Simulation summary

| crystal | space group | system | theory | remark | result | experiment |
|---|---|---|---|---|---|---|
| C | Fd-3m | - | GGA-PBE | - | ν (Hill average) 0.071; empirical-model Hv 78.52 GPa; longitudinal wave speed cL in a polycrystal 17.93 km/s; isotropic aggregate VS 12.18 km/s; elastic Debye temperature θD 2215 K | Poisson's ratio = 0.07 (diamond, CVD), Vickers hardness = 7000 kgf/mm² (diamond), longitudinal speed of sound = 18000 m/s (diamond), transverse speed of sound = 12300 m/s (diamond), Debye temperature = 1850 K (diamond, 300 K, calorimetric) |
| MgO | Fm-3m | - | GGA-PBEsol | - | ν (Hill average) 0.187; longitudinal wave speed cL in a polycrystal 9.612 km/s; isotropic aggregate VS 5.964 km/s; elastic Debye temperature θD 930.1 K | Poisson's ratio = 0.18 (295 K, Voigt-Reuss-Hill average of measured elastic constants), longitudinal speed of sound = 9.71 km/s (rock salt, polycrystal), transverse speed of sound = 6.05 km/s (rock salt, polycrystal), Debye temperature = 946 K (calorimetric, low-temperature limit) |
| SrI2 | Fm-3m | - | GGA-PBEsol | - | ν (Hill average) 0.353; longitudinal wave speed cL in a polycrystal 2.787 km/s; isotropic aggregate VS 1.327 km/s; elastic Debye temperature θD 128.7 K | - |
| KAlSi | F-43m | - | GGA-PBEsol | - | ν (Hill average) 0.323; longitudinal wave speed cL in a polycrystal 5.245 km/s; isotropic aggregate VS 2.685 km/s; elastic Debye temperature θD 307.6 K | - |
| CsCl-type IrAl | - | at 2.5 GPa | GGA-PBE | - | ν (Hill average) 0.328; longitudinal wave speed cL in a polycrystal 5.228 km/s; isotropic aggregate VS 2.647 km/s; elastic Debye temperature θD 370.2 K | - |
| Ag | - | - | PET-OMAD-S (machine-learned potential) | - | ν (Hill average) 0.339; longitudinal wave speed cL in a polycrystal 3.930 km/s; isotropic aggregate VS 1.940 km/s; elastic Debye temperature θD 254.2 K | Poisson's ratio = 0.364 (296 K, annealed, >99.9% purity), longitudinal speed of sound = 3.6 km/s (approximate), transverse speed of sound = 1.61 km/s (isotropic), Debye temperature = 215 K (fcc, 298 K) |
| AlSb | - | - | GGA-PBEsol | - | ν (Hill average) 0.273; empirical-model Hv 4.339 GPa; longitudinal wave speed cL in a polycrystal 4.679 km/s; isotropic aggregate VS 2.613 km/s; elastic Debye temperature θD 280.8 K | Poisson's ratio = 0.268 (isotropic average of measured elastic constants), Knoop hardness = 4 GPa, longitudinal speed of sound = 4.85 km/s (298 K), transverse speed of sound = 2.84 km/s, Debye temperature = 292 K (zincblende, 300 K) |
| rock-salt RbF | - | - | GGA-PBEsol | - | ν (Hill average) 0.286; longitudinal wave speed cL in a polycrystal 3.501 km/s; isotropic aggregate VS 1.917 km/s; elastic Debye temperature θD 226.9 K | Poisson's ratio = 0.299 (rock salt, 295 K, Hill average of single-crystal constants, ultrasonic pulse), longitudinal speed of sound = 3.42 km/s (rock salt, polycrystal), transverse speed of sound = 1.828 km/s (rock salt, 295 K, Hill average of single-crystal constants, ultrasonic pulse), Debye temperature = 228 K |
| Y3PbC | Pm-3m | - | GGA-PBEsol | - | ν (Hill average) 0.199; longitudinal wave speed cL in a polycrystal 4.913 km/s; isotropic aggregate VS 3.012 km/s; elastic Debye temperature θD 348.6 K | - |
| rock-salt RbCl | - | - | PBE+D3(BJ) | - | ν (Hill average) 0.281; longitudinal wave speed cL in a polycrystal 3.170 km/s; isotropic aggregate VS 1.748 km/s; elastic Debye temperature θD 175.1 K | Poisson's ratio = 0.297 (rock salt, 295 K, Hill average from single-crystal stiffnesses, ultrasonic pulse), longitudinal speed of sound = 3.056 km/s (rock salt, 295 K, Hill average from single-crystal stiffnesses, ultrasonic pulse), transverse speed of sound = 1.662 km/s (rock salt, 300 K, Hill average from single-crystal stiffnesses, ultrasonic pulse), Debye temperature = 165 K (calorimetric, low-temperature limit) |
| Cs2HfI6 | Fm-3m | - | GGA-PBEsol | - | ν (Hill average) 0.267; longitudinal wave speed cL in a polycrystal 1.902 km/s; isotropic aggregate VS 1.073 km/s; elastic Debye temperature θD 101.8 K | - |
| Ti3CdC | Pm-3m | - | r²SCAN | - | ν (Hill average) 0.214; longitudinal wave speed cL in a polycrystal 7.142 km/s; isotropic aggregate VS 4.308 km/s; elastic Debye temperature θD 574.3 K | - |
| GaAl2BN4 | I-42m | +0.8% biaxial strain in the (100) plane | GGA-PBEsol | - | ν (Hill average) 0.232; longitudinal wave speed cL in a polycrystal 9.976 km/s; isotropic aggregate VS 5.892 km/s; elastic Debye temperature θD 919.6 K | - |
| body-centered cubic Rb | - | - | AM05 | doubtful | ν (Hill average) 0.346 | Poisson's ratio = 0.292 (bcc) |
| B2 NiAl | Pm-3m | - | GGA-PBEsol | - | ν (Hill average) 0.306; longitudinal wave speed cL in a polycrystal 6.741 km/s; isotropic aggregate VS 3.563 km/s; elastic Debye temperature θD 522.0 K | Poisson's ratio = 0.318 (ultrasonic pulse-echo) |
| ZnO | F-43m | -2.4% uniaxial strain along [110] | GGA-PBEsol | - | ν (Hill average) 0.384; longitudinal wave speed cL in a polycrystal 5.899 km/s; isotropic aggregate VS 2.559 km/s; elastic Debye temperature θD 379.1 K | unstrained ZnO (P63mc): Poisson's ratio = 0.36 (polycrystal, 298 K); unstrained ZnO (wurtzite, P63mc): Debye temperature = 416 K (calorimetric, low-temperature limit); unstrained ZnO (zincite, P63mc): longitudinal speed of sound = 6.4 km/s, transverse speed of sound = 2.95 km/s |
| NaH | Fm-3m | at 12 GPa | GGA-PBE | - | ν (Hill average) 0.274; longitudinal wave speed cL in a polycrystal 7.561 km/s; isotropic aggregate VS 4.221 km/s; elastic Debye temperature θD 638.7 K | - |
| α-CsCl | Pm-3m | at 4.5 GPa | GGA-PBEsol | - | ν (Hill average) 0.282; longitudinal wave speed cL in a polycrystal 3.742 km/s; isotropic aggregate VS 2.062 km/s; elastic Debye temperature θD 223.2 K | CsCl (CsCl structure, Pm-3m) at ambient pressure: Debye temperature = 174 K (calorimetric, near 0 K, low-temperature specific heat); CsCl (CsCl type, Pm-3m) at ambient pressure: Poisson's ratio = 0.265 (286 K, Hill average from single-crystal constants, ultrasonic pulse), longitudinal speed of sound = 2.82 km/s (286 K, Hill average from single-crystal constants, ultrasonic pulse), transverse speed of sound = 1.586 km/s (298 K, Hill average from single-crystal constants, ultrasonic pulse) |
| rock-salt ZrN | Fm-3m | - | PET-OMAD-S (machine-learned potential) | - | ν (Hill average) 0.265; longitudinal wave speed cL in a polycrystal 7.513 km/s; isotropic aggregate VS 4.251 km/s; elastic Debye temperature θD 618.7 K | Poisson's ratio = 0.25, Debye temperature = 515 K (calorimetric) |
| face-centered cubic Sr | - | - | PET-OMAD-S (machine-learned potential) | - | ν (Hill average) 0.267 | Poisson's ratio = 0.284 |
| gamma-CuBr | - | at 1.5 GPa | GGA-PBEsol | - | ν (Hill average) 0.411; longitudinal wave speed cL in a polycrystal 3.743 km/s; isotropic aggregate VS 1.452 km/s; elastic Debye temperature θD 176.8 K | CuBr (F-43m) at ambient pressure: longitudinal speed of sound = 3.33 km/s (single crystal, low temperature, resonant Brillouin scattering), Debye temperature = 207 K (300 K) |
| L12 AuCu3 | - | - | GGA-PBEsol | - | ν (Hill average) 0.353; longitudinal wave speed cL in a polycrystal 4.463 km/s; isotropic aggregate VS 2.128 km/s; elastic Debye temperature θD 305.0 K | Debye temperature = 285 K (ordered L1_2, calorimetric) |
| antifluorite Li2Te | - | +2.4% uniaxial strain along [111] | GGA-PBEsol | - | ν (Hill average) 0.210; longitudinal wave speed cL in a polycrystal 3.810 km/s; isotropic aggregate VS 2.309 km/s; elastic Debye temperature θD 268.4 K | - |
| MgAgBi | F-43m | - | PET-OMAD-S (machine-learned potential) | - | ν (Hill average) 0.375; longitudinal wave speed cL in a polycrystal 3.051 km/s; isotropic aggregate VS 1.366 km/s; elastic Debye temperature θD 158.3 K | - |